{"compound": "cubic indium digermanate", "lab value": "In2Ge2O7 (C2/m): band gap = 4.43 eV", "method": "HSE06", "calculated band gap [eV]": 3.17}
{"compound": "calcium astatide", "space_group": "P3̄m1", "method": "PBEsol", "calculated band gap [eV]": 2.90}
{"compound": "Co₂Hf₃Ni₃", "space_group": "P6̄2m", "method": "r²SCAN", "average volume per atom [A^3/atom]": 14.3}
{"compound": "AlFeH₆Na", "space_group": "P312", "system": "biaxially strained by +0.75% in the (0001) plane", "method": "PBEsol", "remark": "doubtful", "harmonic mean of the directional hole effective masses [m_0]": 7.352}
{"compound": "Li₂S₄Te", "space_group": "I4̄2m", "method": "HSE06", "calculated E_g (direct) [eV]": 2.832}
{"compound": "ZnTaNbSb3", "space_group": "I212121", "method": "PET-OMat-S (machine-learned potential)", "bulk modulus B_0 [GPa]": 115}
{"compound": "F₃In₂P₃Sc₂", "space_group": "C2", "method": "GW (G₀W₀@r2SCAN)", "median energy of optical transitions [eV]": 4.497}
{"compound": "NbO₁₀Ta₃", "space_group": "Cm", "system": "biaxially strained by -0.8% in the (001) plane", "method": "HSE06", "calculated E_g (direct) [eV]": 3.549, "total energy per atom referenced to zero strain [meV atom⁻¹]": 3.274, "average in-plane stress (tensile positive) [GPa]": -4.298}
{"compound": "Mn3Ir", "space_group": "I4/mmm", "system": "+2.4% biaxial strain in the (001) plane", "lab value": "unstrained Mn3Ir (L12 (AuCu3 type), Pm-3m): band gap = 0 eV (metallic, no gap)", "method": "SOGGA11", "calculated band gap [eV]": 0.00}
{"compound": "GeS₆SnZn₂", "space_group": "R3", "method": "r2SCAN+D3(BJ)", "average volume per atom [A^3/atom]": 20.0}
{"compound": "Hf₈Zn", "space_group": "I4/mmm", "system": "at 2 GPa", "method": "r²SCAN", "average volume per atom [A^3/atom]": 20.9}
{"compound": "thortveitite-type magnesium diarsenate", "space_group": "C2/m", "method": "PBEsol0", "calculated E_g (direct) [eV]": 6.049, "median energy of optical transitions [eV]": 13.33}
{"compound": "Al₇NP₆", "space_group": "R3m", "method": "PBEsol", "formation energy per atom [eV/atom]": -0.55}
{"compound": "AlNi", "space_group": "C2/m", "system": "biaxially strained by -1.5% in the (001) plane", "lab value": "unstrained AlNi (Pm-3m): volume = 11.96 Å³/atom (diffraction)", "method": "r²SCAN", "average volume per atom [A^3/atom]": 12.4}
{"compound": "Sc2NiAlO6", "space_group": "R3", "method": "AM05", "magnetization M [μ_B/atom]": 0.10}
{"compound": "LiLuNiSn", "space_group": "F-43m", "method": "PBEsol", "bulk modulus B_0 [GPa]": 95}
{"compound": "SrCo3", "space_group": "R-3m", "system": "on the lattice of SrCu3", "method": "HSE12s", "calculated band gap [eV]": 0.00}
{"compound": "CsK₃S₂", "space_group": "P4̄m2", "method": "vdW-DF-C09", "average volume per atom [A^3/atom]": 35.3}
{"compound": "Ag₃AuPd₄Pt", "space_group": "Imm2", "system": "+1.12% shear, axes [001] and [100]", "method": "EAM (force field)", "total energy per atom referenced to zero strain [meV atom⁻¹]": 0.383, "shear stress component [GPa]": 0.704}
{"compound": "Au₄BiIn₂Sb", "space_group": "Amm2", "method": "vdW-DF", "calculated band gap [eV]": 0.00}
{"compound": "As₂Cu₃Na₃S₆Se₂", "space_group": "P1", "method": "PBEsol", "ρ_calc [g/cc]": 3.612, "average nearest-neighbor distance ⟨d_NN⟩ [Å]": 2.340, "length of lattice vector a [Å]": 6.373, "b-axis lattice constant [Å]": 6.387, "lattice constant c [Å]": 8.592, "⟨d_NN⟩ (As site, 4-fold coordination) [Å]": 2.263}
{"compound": "Co₂Fe₉Pt", "space_group": "P4/mmm", "method": "LDA", "M_orb for the most magnetic atomic species [μB]": 0.060, "Poisson's ratio (Voigt–Reuss–Hill average)": 0.315, "longitudinal wave velocity of the polycrystalline aggregate [km/s]": 5.921, "transverse elastic wave velocity in the polycrystal [km/s]": 3.077, "Debye temperature derived from elastic moduli [K]": 460.1}
{"compound": "CuPd₅Ti₂", "space_group": "I4/mmm", "method": "MACE-MPA-0 (machine-learned potential)", "lowest zone-center optical phonon frequency (negative if imaginary) [cm^-1]": 70.10}
{"compound": "Ga₅La₃Ni", "space_group": "P6̄2m", "method": "PBEsol", "average volume per atom [A^3/atom]": 21.3}
{"compound": "SrCoPdO6", "space_group": "P-31m", "system": "+2% uniaxial strain along [0001]", "method": "HSEsol", "remark": "doubtful", "magnetization M [μ_B/atom]": 0.11}
{"compound": "CuEuHS", "space_group": "P4/nmm", "method": "PBEsol", "average volume per atom [A^3/atom]": 14.6}
{"compound": "η-AuSn₄", "space_group": "Ccce", "system": "uniaxial strain ∥ [100]: +3.6%", "method": "r²SCAN", "maximum first-shell Au–neighbour separation r_max [Å]": 2.921, "average lateral strain [%]": -1.213}
{"compound": "Y2PdAg", "space_group": "Fm-3m", "method": "r2SCAN-L", "formation energy per atom [eV/atom]": -0.55}
{"compound": "Al₂InN₄Sc", "space_group": "P3m1", "system": "cell parameters taken from InGaAl₂N₄", "method": "GW (G₀W₀@HSE06)", "calculated band gap [eV]": 3.22}
{"compound": "Ca2Mg2SiGe", "space_group": "Pmc21", "method": "r²SCAN", "median energy of optical transitions [eV]": 2.545}
{"compound": "Ba2InO3F", "space_group": "P4/nmm", "method": "PBEsol", "average volume per atom [A^3/atom]": 17.1}
{"compound": "Ca2LaBiO6", "space_group": "C2/m", "method": "PBEsol", "remark": "without LO-TO splitting", "highest-frequency Γ mode without LO–TO splitting [cm^-1]": 606}